First-principles data

PET-OMAD-S (machine-learned potential) gives Bi4AsPSe3S (Cm) a formation energy of -0.22 eV atom⁻¹.
PBEsol gives Ti2LaKO6 (P4/mmm) a C33 of 353.1 GPa, a C44 of 99.32 GPa, a polycrystalline Poisson's ratio ν (Hill average) of 0.264, a polycrystalline P-wave velocity of 8.004 km/s, a vt (polycrystal) of 4.535 km/s and a θD from elastic constants of 659.9 K.
PBEsol gives Ta2Ti (I4/mmm) (cell parameters taken from TiV2) an in-plane ρλ product of 3.275 10⁻¹⁶ Ω m² and an out-of-plane (c-axis) ρλ product of 4.484 10⁻¹⁶ Ω m².
PET-OMAD-S (machine-learned potential) predicts that Zn6Ru2CdCa3 (R3m) has a vt (polycrystal) of 2.296 km/s and a θD from elastic constants of 295.2 K.
OFR2 predicts that NbTiSi2 (Immm) (cell parameters taken from TiVSi2) has a DOS near EF (about ±0.2 eV) of 0.489 states/eV per atom and a mean Fermi velocity ⟨vF⟩ of 5.465 10⁵ m/s.
r2SCAN+D3(BJ) gives Ga2IClBr4 (P1) a calculated lowest direct band-gap energy E_dir of 2.441 eV.
PBEsol gives AlGa3N3As (Pm) (+2.4% isotropic strain within the (001) plane) a lowest Γ-point phonon frequency excluding acoustic modes (imaginary reported as negative) of 66.26 cm^-1.
PBEsol gives epsilon1-tricopper germanide (+1% isotropic strain within the (010) plane) a DOS near EF (about ±0.2 eV) of 0.281 states/eV per atom, an energy relative to the unstrained structure of 1.289 meV/atom and a mean biaxial stress (tension positive) of 1.704 GPa.
r²SCAN gives dimagnesium silicate (Fd-3m) ((001) plane strained biaxially by -3.6%, remaining dimensions unchanged) (remark: without LO-TO splitting) a highest optical phonon frequency at Γ of 903 cm^-1. Experiment gives unstrained Mg2SiO4 (Fd-3m) a highest zone-centre phonon of 834 cm⁻¹ (Raman).
r²SCAN gives Sn2S5 (C2/m) a lowest Γ-point phonon frequency excluding acoustic modes (imaginary reported as negative) of -279.9 cm^-1.
r²SCAN gives GeSi3 (R-3) (+1% biaxial strain in the (0001) plane, other dimensions held) an energy relative to the unstrained structure of 2.396 meV/atom and a mean biaxial stress (tension positive) of 2.020 GPa.
PBEsol gives NiPdGe (P4/nmm) (+1.5% strain along [110], no Poisson relaxation) a lowest Γ-point phonon frequency excluding acoustic modes (imaginary reported as negative) of 94.71 cm^-1.